First-principles data

| crystal | space group | system | functional | remark | result | experiment |
|---|---|---|---|---|---|---|
| fluorite-type LaH2 | Fm-3m | +3% biaxial strain in the (110) plane | MS-PBEl | - | density of states within about 0.2 eV of the Fermi energy 0.319 states/eV per atom; average Fermi velocity 5.149 10⁵ m/s; strain energy 10.62 meV/atom; avg. in-plane stress (+ = tension) 3.716 GPa | - |
| SrAlZn2Ga | Imm2 | - | DFT-r2SCAN | - | atomic volume 20.2 Å3/atom | - |
| Ga2Al2AsSb3 | P3m1 | - | DFT (LDA) | - | wavenumber of the lowest-lying optical phonon at the Brillouin zone centre (negative if imaginary) 39.88 cm⁻¹ | - |
| PtPdIn | C2/m | - | DFT-HSE06 | - | density of states within about 0.2 eV of the Fermi energy 0.239 states/eV per atom; G_VRH 52.92 GPa; Hill-averaged Young's modulus 143.4 GPa; isotropic Poisson ratio (VRH) 0.355; longitudinal wave speed c_L in a polycrystal 4.115 km s⁻¹; transverse sound velocity v_t of the polycrystalline aggregate 1.951 km s⁻¹ | - |
| ordered AlP0.8As0.2 | I-4m2 | - | DFT-r2SCAN | doubtful | effective mass of electrons 0.34 m_0 | - |
| YMgPt2Sb2 | P-4m2 | - | TM | - | atomic volume 22.0 Å3/atom | - |
| V2Pt3 | I4/mmm | - | PBEsol+SOC | - | density of states within about 0.2 eV of the Fermi energy 0.724 states/eV per atom | - |
| InGa7Se6S2 | P3m1 | +1% uniaxial strain along [11-20] | r²SCAN+D3(BJ) | - | wavenumber of the lowest-lying optical phonon at the Brillouin zone centre (negative if imaginary) 11.95 cm⁻¹ | - |
| W3MoRu2 | Cmmm | - | DFT-PBEsol | - | E_form 0.18 eV/atom | - |
| BaRh2GaAs | I4mm | +1% biaxial strain in the (100) plane, other dimensions held | DFT-r2SCAN | without LO-TO splitting | highest Γ-point phonon frequency 257 cm⁻¹ | - |
| ZnGa2STe2Se | P1 | +0.8% biaxial strain in the (100) plane | r²SCAN+rVV10 | - | computed energy band gap 1.25 eV | - |
| α-Bi2O3 | P21/c | - | MACE-MPA-0 (machine-learned potential) | - | atomic volume 17.2 Å3/atom | volume = 16.47 Å³/atom (diffraction) |